mBJ run on rhodochrosite (MnCO3) (space group R-3c), -1% uniaxial strain along [0001] finished: maximum local spin moment = 4.599 μ_B; vs experiment: unstrained MnCO3 (calcite, R-3c): ordered moment 5 μB (for Mn)
HSE06 run on CuCdSn4O6 (space group Pm) (remark: doubtful: a missing or small moment may come from starting with too little spin, or none) finished: maximum local spin moment = 0.000 μ_B
r2SCAN run on K2MnGeF6 (space group R-3), -1% biaxial strain in the (0001) plane finished: maximum local spin moment = 4.581 μ_B, E_strain = 1.140 meV per atom, average in-plane stress (σ_xx + σ_yy)/2 (tensile > 0) = -0.959 GPa
HISS run on wolframite nickel tungstate (remark: not the ground state) finished: maximum local spin moment = 1.782 μ_B; vs experiment: ordered moment 2.25 μB (single crystal, for Ni, single-crystal neutron diffraction)
HISS run on CuFe2IO6 (space group R3), on the lattice of CuNi2IO6 finished: maximum local spin moment = 4.183 μ_B
PBEsol run on FeB (space group Pnma), spins up-down-up-down finished: maximum local spin moment = 0.970 μ_B, energy difference E − E(ferromagnetic start) = 59.41 meV per Fe atom, mean density of states in a window of roughly ±0.4 eV centred on E_F = 0.934 states/eV per atom; vs experiment: FeB (Pnma): ordered moment 1.1 μB (for Fe, 4 K, magnetisation)
rVV10 run on C12H11Cl3CoN6 (space group P-1) finished: maximum local spin moment = 2.348 μ_B
r2SCAN run on MgNiO2 (space group Pmmm) finished: maximum local spin moment = 1.578 μ_B
r2SCAN run on IrIn2BiO8 (space group Cmmm), (001) plane strained biaxially by -1.6% finished: maximum local spin moment = 1.145 μ_B, E_strain = 6.133 meV per atom, average in-plane stress (σ_xx + σ_yy)/2 (tensile > 0) = -4.563 GPa
HSE06+D3(BJ) run on VH4 (space group C2/c), at the lattice parameters of SnH4 finished: maximum local spin moment = 1.186 μ_B
LDA+U run on CaCoF6 (space group R-3m) finished: maximum local spin moment = 3.492 μ_B
PBEsol+SOC run on K2NaFeBr6 (space group Fm-3m) (remark: not the ground state) finished: maximum local spin moment = 3.761 μ_B, largest magnitude of the atomic orbital moment μ_L = 0.065 μ_B
r2SCAN-L run on barium manganese tungstate (space group Fm-3m), P = 10 GPa finished: maximum local spin moment = 4.399 μ_B; vs experiment: Ba2MnWO6 (Fm-3m): ordered moment 4.5 μB (for Mn, give or take 0.1, at 2 K, by neutron diffraction, on a powder)
r2SCAN+rVV10 run on Co4NiVS8 (space group R3m), ε_biax = +3% in the (0001) plane, all other strains zero finished: maximum local spin moment = 2.240 μ_B
HSE06 run on CsRb2RhO4 (space group I-4m2), -2% uniaxial strain along [001] finished: maximum local spin moment = 0.920 μ_B, E_strain = 0.965 meV per atom, stress along the uniaxial loading direction (positive for tension) = -0.610 GPa
SCAN+rVV10 run on Na6CrS4 (space group P6_3mc), ferromagnetic (0001) planes stacked antiferromagnetically finished: maximum local spin moment = 3.544 μ_B
rev-vdW-DF2 run on V2MoTe6 (space group P-6m2) finished: maximum local spin moment = 0.891 μ_B
rMS-RPBEl run on ZnMn2TiO6 (space group R3) finished: maximum local spin moment = 4.392 μ_B
HSE06 run on CrIBr2 (space group C2), ferromagnetic (001) planes stacked antiferromagnetically finished: maximum local spin moment = 3.094 μ_B
LDA run on rhombohedral lanthanum ferrite (space group R-3c), +2% uniaxial deformation along [11-20], cell otherwise fixed finished: maximum local spin moment = 3.560 μ_B; vs experiment: unstrained LaFeO3 (orthorhombic perovskite, Pnma): ordered moment 4.6 μB (for Fe)
r2SCAN+SOC run on ScCoC (space group P4_2/mmc), spin-polarized, FM (remark: doubtful) finished: maximum local spin moment = 1.019 μ_B
LDA run on Rb4IrO4 (space group C2/m) finished: maximum local spin moment = 1.545 μ_B
HSE03 run on hexagonal gadolinium oxysulfide, ε_biax = +2.25% in the (11-20) plane, all other strains zero finished: maximum local spin moment = 6.850 μ_B; vs experiment: unstrained Gd2O2S (P-3m1): ordered moment 6.78 μB (powder, for Gd, 1.8 K, magnetisation plateau above 12 T)
PBEsol run on LaMn2SiN (space group Cmcm), +1.5% uniaxial strain along [100] finished: maximum local spin moment = 1.859 μ_B
HSE06+D3(BJ) run on VTi2Pt2S10 (space group P-3m1), at the lattice parameters of VSn2Pt2S10 finished: maximum local spin moment = 1.180 μ_B
OFR2 run on NpCuSe2 (space group P2_1/c) finished: maximum local spin moment = 3.832 μ_B
HSE06 run on barium hexafluororhodate(IV) (space group R-3m) finished: maximum local spin moment = 0.752 μ_B
rMS-RPBEl run on copper(II) tantalate (space group Cmmm) finished: maximum local spin moment = 0.682 μ_B
CAM-B3LYP run on CrAsS4 (space group C2/m), initial structure: C2 finished: maximum local spin moment = 2.906 μ_B
LDA run on NbCo3Si2 (space group P4/mmm), at the lattice parameters of NbCo3Al2 (remark: doubtful: the smearing may have much effect on the result) finished: maximum local spin moment = 0.000 μ_B
HSE06 run on manganese ditelluride (space group P6_3mc) finished: maximum local spin moment = 3.983 μ_B; vs experiment: MnTe2 (pyrite, Pa-3): ordered moment 5 μB (for Mn)
LDA run on CuMnO2 (space group P-1) finished: maximum local spin moment = 3.760 μ_B; vs experiment: ordered moment 3.05 μB (triclinic, magnetically ordered, powder, for Mn, earlier neutron diffraction)